At the r2SCAN meta-GGA level, P2 S6 Sn1 in R3 shows a formation energy from the elements of -0.36 eV per atom.
At the HSEsol level, rock-salt potassium fluoride shows a lattice constant a of 5.284 angstrom. As measured, it has a = 5.33 Å.
At the DFT-LDA level, trirutile cobalt(II) tantalate shows a net magnetic moment μ of 0.33 μ_B/atom.
According to PBE+D3, Bi7O5F11 in C2 has a lattice constant a of 13.533 angstrom, a cell parameter along the b axis of 5.584 angstrom, a c-axis length of 9.245 angstrom and a crystallographic angle β of 95.90 °. In experiments on Bi7O5F11 (C2), a = 13.524, b = 5.529, c = 9.189 Å (293 K, powder X-ray diffraction, on the paper's own axes).